compound, symmetry, system, measured, method, remark, result
B5N3P2, R3m, "neutral P-on-B antisite (site 3 of 5), 40-atom cell", -, r2SCAN meta-GGA, -, largest atomic shift in the host crystal 0.323 Å
C1 N4 Zr5, "Immm, #71", "neutral Bᵢ, cell size N_atoms = 30", -, r2SCAN meta-GGA, -, D(E) averaged from about 0.4 eV below to about 0.4 eV above E_F 0.279 states/eV per atom
Mg3 Ru2 Y4, "P2/m, #10", -, -, DFT (PBEsol), -, volume 24.3 Å3/atom
Au5Cu3, Cmmm, "Ni substituting for Au (site 1 of 3), 1 in 20", -, r2SCAN meta-GGA, -, D(E) averaged from about 0.4 eV below to about 0.4 eV above E_F 0.313 states/eV per atom
Ag1 Cu1 La2, "Pmn2₁, #31", "(0 1 0) surface plane, 15.0 Å thick film", -, DFT (PBEsol), -, D(E) averaged from about 0.2 eV below to about 0.2 eV above E_F 0.940 states/eV per atom
MgBi2O6, P42/mnm, "Pb substituting for Bi, 6.25% Pb", -, DFT-LDA, doubtful, cell spin magnetic moment 0.098 Bohr magnetons; maximum local spin moment 0.008 Bohr magnetons
Au1 In1 Pd1 Y1, "F4̄3m, #216", "neutral Y_In, 32-atom supercell, referenced to the pure elements", -, DFT (PBEsol), -, E_form -0.21 eV
ordered ZrS₁.₅Te₀.₅, "C2/m, #12", -, -, rev-vdW-DF2, -, calculated highest occupied to lowest unoccupied eigenvalue gap 0.000 eV
Mn1 Sb1 Ti1, "Pnma, #62", "(0 1 0) surface plane, 7.6 Å thick film", -, PBEsol+DMFT, -, max. long-lived d moment (PM state) 3.580 Bohr magnetons; maximum instantaneous local moment of a d shell 3.705 Bohr magnetons
In4Sb3Se, I-42m, "neutral In-on-Sb antisite (site 1 of 2), 32-atom cell", -, r2SCAN meta-GGA, -, D(E) averaged from about 0.4 eV below to about 0.4 eV above E_F 0.202 states/eV per atom
Au12 Mg1 Pd3, "P4/mmm, #123", "Cu_Pd (site 2 of 2), 1/6 substitution", -, r2SCAN meta-GGA, -, lattice parameter a 4.072 Å; lattice parameter c 16.26 Å; average nearest-neighbor distance at the 12-coordinate dopant site 2.855 Å; volume change per atom -0.463 %
ordered GaSe₀.₅S₀.₅, "R3m, #160", "free-standing 2D crystal, N = 2 layers", -, r²SCAN+D3(BJ), -, hole effective mass (harmonic mean over directions) 3.596 m₀
Cs1 O8 P2 Ta1, "C2/m, #12", "F_O (site 2 of 3), 1/24 substitution", -, SevenNet-l3i5 (machine-learned potential), -, substitution energy E_sub 0.22 eV
Fe1 Pt5, "P6̄2m, #189", -, -, HSE06 hybrid DFT, doubtful: it includes the strain energy of another functional's geometry, E_form -0.26 eV atom⁻¹
Al1 As5 B2 Ga2, "Cm, #8", "(0 1 0) surface plane, 7.4 Å thick film", -, HSE06 hybrid DFT, -, surface formation energy 0.71 J/m^2
YZn6Ga2, P4/mmm, -, -, r²SCAN+rVV10, -, D(E) averaged from about 0.4 eV below to about 0.4 eV above E_F 0.216 states/eV per atom
Y3C, R-3m, "(11-20) surface, 5.3 Å film", -, r2SCAN meta-GGA, -, work function Φ 2.97 eV
Ba1 La4, "I4/mmm, #139", "neutral V_La (next to 4 Ba and 8 La), cell size N_atoms = 25", -, r2SCAN meta-GGA, -, mean outward relaxation of the nearest neighbours around the defect -0.017 Å; largest atomic shift in the host crystal 0.071 Å
Cr3 V1 W2, "P4/mmm, #123", "(1 1 0) surface plane, 8.4 Å thick film", -, r2SCAN meta-GGA, -, calculated band gap 0.00 eV
Cd2 Se3 Te1 Zn2, "Cm, #8", "As_Se (site 1 of 6), 1/12 substitution", -, r²SCAN+rVV10, -, substitution energy E_sub 2.03 eV
δ-GaSe, -, "free-standing 2D crystal, N = 2 layers", "GaSe (P63mc): band gap = 3.5 eV (film, 1 layer, 77 K, scanning tunnelling spectroscopy)", HSE06@PBE, -, "calculated direct gap E_g,dir 2.382 eV"
BaSc2Se4O12, P-1, "neutral Se interstitial, 38-atom cell", -, AM05, -, calculated maximum gap around the Fermi energy 2.308 eV; calculated highest occupied to lowest unoccupied eigenvalue gap 2.308 eV
Cu3 In1, "I4/mmm, #139", "Pd_Cu (site 2 of 2), 1/24 substitution", -, DFT (PBEsol), -, substitution energy E_sub -0.81 eV
In1 Pd4 Sb3, -, "thin film exposing the (010) face, approximately 11 Å thick, indexed in the ordered unit cell, with P on the outermost Sb sites", -, HSE06 hybrid DFT, -, work function Φ 4.97 eV
MgTaRuIr, F-43m, "Al substituting for Mg, 1 in 8", -, SevenNet-0 (machine-learned potential), -, substitution energy E_sub -1.13 eV
YSc4In3N8, C2/m, "neutral N vacancy (next to 2 In and 4 Sc), 32-atom cell, from the pure elements", -, r²SCAN+D3(BJ), -, E_form 3.28 eV
Sn2STe, Pmc21, "(010) surface, 13.8 Å film", -, HSE06 hybrid DFT, "doubtful: the cells may differ in a second way, such as a distortion that only some of them made, so their differences needn't come from the stated change", surface formation energy 0.23 J/m^2
Ti4Pt4GeSi3, I-42m, "neutral Ti-on-Pt antisite, 24-atom cell, from the pure elements", -, HSE06 hybrid DFT, -, E_form 4.94 eV
Cs1 In1 P2 Zn1, "C2/m, #12", -, -, r²SCAN+D3(BJ)-ATM, -, hole effective mass (harmonic mean over directions) 0.701 m₀
La1 Y14 Zr1, "P4/mmm, #123", -, -, HISS, -, D(E) averaged from about 0.4 eV below to about 0.4 eV above E_F 1.379 states/eV per atom
Cd3 S6 Te2 Zn5, "P3m1, #156", -, -, HSE06 hybrid DFT, -, calculated maximum gap around the Fermi energy 1.212 eV; calculated highest occupied to lowest unoccupied eigenvalue gap 1.212 eV
Ag1 Cu8 Pt3, "C2/m, #12", -, -, r²SCAN+rVV10, -, volume 12.8 Å3/atom